Calculated properties

HfZrN2 (space group P4/nmm) | PBE | density of states within about 0.4 eV of the Fermi energy: 0.298 states/eV per atom
Li4Zn4As3P (space group P-43m) | PBE | calculated maximum bandgap in the neighbourhood of the Fermi energy: 0.744 eV | calculated highest occupied to lowest unoccupied eigenvalue gap: 0.744 eV
BaMnAu2 (space group P4/mmm), (110) surface, 7.3 Å film | PBEsol | surface energy: 0.48 J/m²
ordered Sc0.5Al0.5N (space group P3m1), neutral Vac_Sc, 36-atom supercell | LDA | average outward displacement of the defect's nearest neighbors: -0.002 Å | largest atomic shift in the host crystal: 0.163 Å
Co (space group Cmcm) | LDA | net spin moment: 1.57 μ_B/atom [experimental value: Co (P63/mmc): saturation moment per atom 1.72 μB (single crystal, Magnetization curves down to 2.4 K)]
Nb2C (space group Pnma), (100) surface, 16.3 Å film | r2SCAN | workfunction: 3.24 eV
B2NP (space group P3m1) | TPSS (remark: doubtful: the gap is so narrow that the bands may be crossed or inverted) | calculated band gap: 0.10 eV
GeSi2N4 (space group I-42d), C_N, substitution level 1/16 | PBE | net spin magnetic moment per cell: 0.999 μB | maximum spin magnetic moment on a single atom: 0.354 μB
Pb2ZrTiO6 (space group Pmm2), neutral Zr_Pb, 30-atom supercell | PBEsol (remark: doubtful: the moment doesn't fit the electron count, so bands are partly filled on this k-mesh) | net spin magnetic moment per cell: 1.417 μB | maximum spin magnetic moment on a single atom: 0.413 μB
LiAgBa2F6 (space group Fm-3m) | SevenNet-l3i5 (machine-learned potential) | frequency of the highest optical mode at Γ in the computed cell: 481.9 cm^-1
LaNi2P2 (space group I4/mmm), (100) surface plane, 4.0 Å thick film | r²SCAN+rVV10 | density of states within about 0.2 eV of the Fermi energy: 0.551 states/eV per atom
MoWFe2Ga4Ge4 (space group I-42m) | LDA | calculated band gap: 0.00 eV